First-principles data

CoPS3 in No. 12; rev-vdW-DF2; atomic volume: 17.3 A^3/atom
TaCrAlC in No. 164, pressurized to 15 GPa; PET-OMat-S (machine-learned potential); atomic volume: 12.0 A^3/atom
KNaH2Se2 in No. 6; DFT (PBE); atomic volume: 24.2 A^3/atom
MgHgSe2 in No. 186; DFT-LDA; atomic volume: 27.0 A^3/atom
Ge2STe in No. 6, (001) biaxial strain, ε = -0.8%; PET-OMat-S (machine-learned potential); atomic volume: 26.2 A^3/atom
In3BP3Sb in No. 156; PET-OMat-S (machine-learned potential); atomic volume: 24.5 A^3/atom
CdZnF4 in Cmmm, at 12 GPa; PBEsol+D3; atomic volume: 12.1 A^3/atom
Zn4SSe3 in No. 156; PET-MAD-S 1.6 (machine-learned potential); atomic volume: 22.0 A^3/atom
GaBN2 in Aem2; r2SCAN+rVV10; atomic volume: 10.6 A^3/atom
SiSn in R3m, -1% biaxial strain in the (0001) plane; DFT (PBE); atomic volume: 27.8 A^3/atom
HfZrO4 in No. 88, (001) biaxial strain, ε = +4.5%; DFT (PBEsol); atomic volume: 11.8 A^3/atom
TiWO5 in No. 31; PET-MAD-S 1.6 (machine-learned potential); atomic volume: 13.1 A^3/atom
MgPtO2 in No. 166, uniaxially strained by +3% along [11-20]; DFT (PBE); atomic volume: 11.8 A^3/atom
Nb3AsP2 in No. 9; r2SCAN meta-GGA; atomic volume: 16.5 A^3/atom
AuCoIn2Sn6 in No. 5; DFT (PBE); atomic volume: 24.8 A^3/atom
Co3Ni3Sb2 in P4mm; PET-OMat-S (machine-learned potential); atomic volume: 12.7 A^3/atom
MnBi in P63/mmc; DFT (PBE); atomic volume: 23.0 A^3/atom [experimental value: volume = 24.50 Å³/atom (diffraction)]
Zn2SnGeO6 in No. 146; DFT-LDA; atomic volume: 10.1 A^3/atom
YReOs2Si2 in Cmmm, at 6 GPa; optB86b-vdW; atomic volume: 16.0 A^3/atom
ZrTe2 in Pa-3; DFT (PBEsol); atomic volume: 29.3 A^3/atom
In4Se3S in No. 8, (100) biaxial strain, ε = -3%; PBE+D3(BJ); atomic volume: 27.5 A^3/atom
Ge3Si3N8 in P31c; PET-OMAD-S (machine-learned potential); atomic volume: 11.4 A^3/atom
Mn2Fe3 in No. 69, uniaxially strained by +1.2% along [010]; DFT (PBEsol); atomic volume: 10.8 A^3/atom
PdFe in No. 187; BLYP; atomic volume: 14.7 A^3/atom
RbO3Cl in P21/m; DFT (PBEsol); atomic volume: 19.3 A^3/atom [experimental value: RbO3Cl (R3m): volume = 17.51 Å³/atom (diffraction)]
GeSiO4 in No. 5; r2SCAN meta-GGA; atomic volume: 16.6 A^3/atom
CdSnO3 in No. 12; DFT (PBE); atomic volume: 14.6 A^3/atom
TeSe2 in P43212; PET-MAD-S 1.6 (machine-learned potential); atomic volume: 31.1 A^3/atom
Sn3Ge5 in No. 25; GFN1-xTB (tight binding); atomic volume: 27.1 A^3/atom
Sr4RhSbO8 in No. 12; MACE-MPA-0 (machine-learned potential); atomic volume: 14.8 A^3/atom
BaSrZr2O6 in No. 38, (100) biaxial strain, ε = +1.6%; DFT (PBE); atomic volume: 15.2 A^3/atom
Ge2Al2Te5 in No. 164; rVV10; atomic volume: 28.3 A^3/atom